With WC, we obtain for a 2D sheet of platinum telluride PtTe (double layer, interlayer rotation 180°, Te at the Pt top site) a work function of 4.64 eV.
Calculations on cubic hafnium dioxide (space group #225) with PBEsol yield a ρ of 10.88 g/cm³, a ⟨d_NN⟩ of 2.185 Å, an a-axis lattice constant of 5.047 Å and a mean interatomic distance between hafnium and its 8 nearest neighbouring atoms of 2.185 Å. When it is measured, the density is 10.3 g/cm³ (fluorite, high-temperature phase) and a = 5.11 Å (cubic).
With HSE06, we obtain for a sheet of In2TeSe (two layers, parallel, Se over Te) (remark: doubtful) an ionization potential (IP) of 5.45 eV.
Calculations on NiCuAl intermetallic (space group #156) with RPBE yield a N(E) within ~0.4 eV of E_F of 0.584 states/eV per atom.
Calculations on the tantalum vanadium niobium nitride TaVNb2N4 (space group #25) ((2,2) superlattice) with LDA yield an enthalpy of formation of -1.54 eV atom⁻¹.
With r2SCAN, we obtain for NbS3Se2Ta2Te3W (space group #156) ((2,2) superlattice) (remark: doubtful: it includes the strain energy of another functional's geometry) an enthalpy of formation of -0.70 eV atom⁻¹.
With rev-vdW-DF2, we obtain for a sheet of GeSb2Se4 (remark: doubtful) an ionization potential (IP) of 5.06 eV.
With PBE+D3(BJ), we obtain for a sheet of HfSe2 an electron affinity χ of 4.96 eV.
With r2SCAN+D3(BJ), we obtain for a 2D sheet of gallium monosulfide (GaS) (bilayer, 0° twist, S atop Ga) an ionization potential (IP) of 6.25 eV.
Calculations on a 2D sheet of SSeW (bilayer, 0° twist, S atop W) with vdW-DF-cx (remark: doubtful) yield an ionization potential (IP) of 4.54 eV.
With PBEsol, we obtain for BiF2LaTe2 (space group #156) ((2,2) superlattice) a mean atomic volume of 26.7 Å³ per atom.
Calculations on Ga3P2As (space group Cm) with PBEsol+D3 yield an effective mass of electrons of 0.16 m_0.
Calculations on chalcopyrite CGSe with PBE yield an a-axis lattice constant of 5.673 Å, a c of 11.26 Å, a ρ of 5.338 g/cm³, a ⟨d_NN⟩ of 2.440 Å and a mean interatomic distance between selenium and its 4 nearest neighbouring atoms of 2.450 Å. Measurements on it find a = 5.613, c = 11.022 Å (chalcopyrite, powder XRD) and a density of 5.45 g/cm³ (chalcopyrite).
With rigid-ion Morse (force field), we obtain for ordered MgSn0.5Si0.5O3 (space group #146) a mean atomic volume of 10.0 Å³ per atom.
With rVV10, we obtain for a 2D sheet of niobium(IV) sulfide (NbS2) (bilayer, parallel stacking, S above subsurface S) a work function of 5.51 eV.
With PBEsol, we obtain for CdMnN2P2Sn2 (space group #156) ((2,2) superlattice) a N(E) within ~0.4 eV of E_F of 0.503 states/eV per atom, a degree of spin polarisation around E_F of -14.08 % and a maximum local spin moment of 2.469 Bohr magnetons.